First-principles data

BLYP gives ZnCd3Mg2S6 in P2/m, #10 (remark: doubtful: it includes the strain energy of another functional's geometry) a heat of formation of -0.77 eV atom⁻¹.
GGA-PBEsol gives CuNi in Pm-3m, #221 a crystal density of 9.396 g/cc, a mean NN distance of 2.412 Å, an a of 2.785 Å and an average distance from the Cu site to its 8 nearest neighbors of 2.412 Å.
r²SCAN gives MoBaPO6 in P312, #149 an average volume per atom of 13.7 Å³/atom.
r²SCAN gives Ge6Si5C3 in Cm, #8 a theoretical band-gap energy of 0.00 eV.
DFT-LDA gives V5Se2 in I4/mmm a N(E) within ~0.2 eV of E_F of 1.002 states/eV per atom.
GGA-PBEsol gives AuCoBa2N2 in Pmmm, #47 (lattice parameters set to Ba2CoCuN2 values) a N(E) within ~0.4 eV of E_F of 0.438 states/eV per atom and a maximum local spin moment of 0.511 Bohr magnetons.
HSE12s gives InGa7Se5S3 in P3m1 (-4.5% biaxial strain in the (0001) plane) a theoretical E_g^dir of 3.133 eV.
RS-DDH gives C6H10Cl4N4Ni in P-1, #2 a theoretical band-gap energy of 5.38 eV.
Measurements on Cu2ZnSnS4 (I-4) find a formation enthalpy of -468 kJ/mol (at 298 K, by reaction calorimetry from simple sulphides). mBEEF predicts that Cu2ZnSnS4 (CZTS) in Fmm2, #42 (remark: doubtful: it includes the strain energy of another functional's geometry) has a heat of formation of -0.50 eV atom⁻¹.
HSE gives MoNi5 in P-62m (at 20 GPa) a N(E) within ~0.2 eV of E_F of 0.465 states/eV per atom.
r²SCAN predicts that TiVMo2O6 in R3 (+2% uniaxial strain along [0001], other dimensions held) (remark: doubtful) has a longitudinal stress in uniaxial tension (+) or compression (−) of 6.459 GPa.
vdW-DF-cx gives Ti4TaS6Se4 in P3m1, #156 a N(E) within ~0.4 eV of E_F of 0.361 states/eV per atom.
r2SCAN+rVV10 predicts that LiNi2AgSc4 in R-3m, #166 has a N(E) within ~0.2 eV of E_F of 0.683 states/eV per atom.
SCAN gives Si4CSn3 in Pmm2, #25 ((001) biaxial strain, ε = +1%) a N(E) within ~0.2 eV of E_F of 0.118 states/eV per atom.
B3LYP gives CS2 (carbon disulfide) in P42/mnm, #136 (2 GPa) a theoretical band-gap energy of 3.43 eV.
GGA-PBEsol gives Al4Nb2Sc in I4/mmm, #139 a heat of formation of -0.39 eV atom⁻¹.